Simulation summary

DFT (r2SCAN) gives Li₂NbO₆Ta (R3, #146) an atomic volume of 10.5 Å^3/atom. DFT (r2SCAN) predicts that a randomly substituted solid solution of Zn₀.₁₂₅Cu₀.₈₇₅WO₄ (P2/c, #13) (remark: The cell didn't keep the structure that is given, since it was strained by 7%, so its values are those of a distorted form) has an atomic volume of 11.1 Å^3/atom. DFT (r2SCAN) gives a randomly substituted solid solution of RhAl₀.₅Zn₀.₅ (Pm3̄m, #221) an atomic volume of 13.2 Å^3/atom. DFT (r2SCAN) predicts that a randomly substituted solid solution of Cu₀.₇₄₆Pt₀.₂₅₄ (Fm3̄m, #225) has an atomic volume of 12.6 Å^3/atom. DFT (r2SCAN) predicts that a randomly substituted solid solution of Mg₀.₅Pd₀.₅F₂ (P4₂/mnm, #136) has an atomic volume of 12.5 Å^3/atom. DFT (r2SCAN) gives a randomly substituted solid solution of InAlO₃ (R3̄c, #167) an atomic volume of 10.6 Å^3/atom. DFT (r2SCAN) predicts that Mn₂Se₄Zn (Fd3̄m, #227) has an atomic volume of 21.6 Å^3/atom. r2SCAN+U gives a randomly substituted solid solution of Ta₂V₀.₂₅Fe₀.₇₅O₆ (P4₂/mnm, #136) an atomic volume of 11.6 Å^3/atom. Experimentally, SrAl2O4 (P21) has a volume of 13.71 Å³/atom (diffraction). DFT (r2SCAN) predicts that strontium monoaluminate (P2₁, #4) has an atomic volume of 13.7 Å^3/atom. r2SCAN+rVV10 gives ordered GeSe₀.₅S₀.₅ (P2₁/m, #11) an atomic volume of 22.4 Å^3/atom. DFT (r2SCAN) predicts that GdRu2P2 (I4/mmm) has an atomic volume of 15.8 Å^3/atom. DFT (r2SCAN) gives a random alloy of Ta0.75Sc0.25B2 (P6/mmm) an atomic volume of 9.2 Å^3/atom. DFT (r2SCAN) gives Ga₃Re (P4₂/mnm, #136) an atomic volume of 18.4 Å^3/atom. In the lab, MoNTa (P4/nmm) shows a volume of 12.34 Å³/atom (diffraction). DFT (r2SCAN) predicts that MoNTa (P4/nmm, #129) has an atomic volume of 12.3 Å^3/atom. DFT (r2SCAN) predicts that a randomly substituted solid solution of NiRhGe (Pnma, #62) has an atomic volume of 12.9 Å^3/atom. r2SCAN+rVV10 predicts that C17H15IN2O (C2) has an atomic volume of 10.2 Å^3/atom. In the lab, NbO2 (I41/a) shows a volume of 11.72 Å³/atom (diffraction). DFT (r2SCAN) gives niobium(IV) oxide (C2/m, #12) an atomic volume of 13.5 Å^3/atom. r2SCAN+U gives a randomly substituted solid solution of LaV₀.₂₅Rh₀.₇₅O₃ (Pnma, #62) an atomic volume of 12.4 Å^3/atom. r2SCAN+rVV10 gives BeCdSn2As4 (I-42m) an atomic volume of 24.7 Å^3/atom. As measured, MnNiSb (F-43m) has a volume of 17.23 Å³/atom (diffraction). DFT (r2SCAN) gives half-Heusler MnNiSb an atomic volume of 17.0 Å^3/atom. r2SCAN+rVV10 gives a random alloy of Sb1.75Y0.25S3 (Pnma) an atomic volume of 24.3 Å^3/atom. DFT (r2SCAN) gives a random alloy of NbV0.5P0.5O5 (Pnma) an atomic volume of 15.2 Å^3/atom. DFT (r2SCAN) gives BST 50/50 (I4mm, #107) an atomic volume of 12.5 Å^3/atom. DFT (r2SCAN) predicts that a randomly substituted solid solution of Al₃.₄₆₇Y₀.₅₃₃C₃ (R3̄m, #166) (remark: The cell didn't keep the structure that is given, since its atoms moved up to 1.5 Å from their sites, so its values are those of a distorted form) has an atomic volume of 12.7 Å^3/atom. In the lab, Ti5O9 (P1) shows a volume of 10.55 Å³/atom (diffraction). r2SCAN+U predicts that Ti5O9 (P1) has an atomic volume of 10.7 Å^3/atom. r2SCAN+rVV10 gives CsHgS₃Sn (C2/m, #12) an atomic volume of 30.7 Å^3/atom. r2SCAN+rVV10 gives TlAcI (R-3m) an atomic volume of 39.6 Å^3/atom. DFT (r2SCAN) predicts that a randomly substituted solid solution of Co₁.₅Ni₀.₅MnGa (Fm3̄m, #225) has an atomic volume of 11.6 Å^3/atom. Measurements on BaFe2O4 (Cmc21) find a volume of 15.40 Å³/atom (diffraction). r2SCAN+U predicts that BaFe2O4 (Cmc21) has an atomic volume of 15.6 Å^3/atom. DFT (r2SCAN) gives LaPdAs (P63/mmc) an atomic volume of 22.4 Å^3/atom. In experiments on Mn3O10Sr4 (Cmce), the volume is 12.58 Å³/atom (293 K, diffraction). r2SCAN+U gives Mn₃O₁₀Sr₄ (Cmce, #64) an atomic volume of 12.6 Å^3/atom. r2SCAN+rVV10 gives Tl2ZrI5Cl (I4mm) an atomic volume of 38.2 Å^3/atom.